MgPdTe (magnesium palladium telluride) [F-43m] by r²SCAN+rVV10 → V/N 21 Å³/atom
TcAlSi (technetium aluminum silicide) [Fdd2] by DFT (r2SCAN) → V/N 13 Å³/atom
V3MnOs2Be2 [C2] by DFT (r2SCAN) → ΔEf -0.3 eV per atom
HgIBr [Cmc21] by r²SCAN+D4 → lattice energy (E_latt) 78.0 kJ mol⁻¹
LaAuIn [P63/mmc], no spin by DFT (PBE) → density ρ 9.54 g/cc, atomisation energy per atom 3.90 eV per atom, DOS(EF) 0.72 per eV per atom
Na2Ni2TiO5 (sodium nickel titanium oxide) [Pm] by r²SCAN+U → ΔEf -2.0 eV per atom
RbZnSb (rubidium zinc antimonide) [P63/mmc] by DFT (PBE) → density ρ 4.34 g/cc, decomposition energy (negative if stable) -100 meV per atom, atomisation energy per atom 1.92 eV per atom
Rb2NaGaP2 (rubidium sodium gallium phosphide) [Ibam] by r²SCAN+rVV10 → G-modulus 16 GPa, Young's modulus 40 GPa
Cu2GeSe3 [P3] by DFT (PBE) → ΔEf -0.2 eV per atom [expt.: Cu2GeSe3 (Cc): formation enthalpy -173.9 kJ/mol (powder, 298 K, EMF with a solid Cu+ electrolyte)]
RbAg2NbS4 (rubidium silver niobium sulfide) [C2/m] by DFT (r2SCAN) → density ρ 3.99 g/cc, decomposition energy (negative if stable) 43 meV per atom, atomisation energy per atom 3.93 eV per atom
CsHSeO4 [P21/c] by r²SCAN+rVV10 → net spin moment 0.0 μB per atom
Ba5CoMn3O11 (barium cobalt manganese oxide) [R3m] by DFT (r2SCAN) (remark: the magnetic order is undecided) → largest local moment 3.38 Bohr magnetons, saturation magnetization 0.00 T, energetic preference for ferromagnetism over the lowest-lying alternative ordering 0.0 meV per magnetic atom
intermetallic Cs3Tl3Bi2 [Cmcm] by DFT (PBE) → theoretical lowest direct bandgap 0.45 eV
CoCl2 (cobalt chloride) [P21/c] by r²SCAN+rVV10 → density ρ 3.94 g/cc, decomposition energy (negative if stable) 141 meV per atom, atomisation energy per atom 3.47 eV per atom [expt.: CoCl2 (R-3m): cohesive energy 3.42 eV per atom (heats of formation); CoCl2 (hexagonal, R-3m): density 3.36 g/cm³ (298 K)]
CsC8P [Pnma] by r²SCAN+rVV10 → compression modulus 46 GPa
Li6Cu2ZnO6 [C2/m] by DFT (r2SCAN) → largest local moment 0.64 Bohr magnetons, saturation magnetization 0.00 T, energetic preference for ferromagnetism over the lowest-lying alternative ordering -3 meV per magnetic atom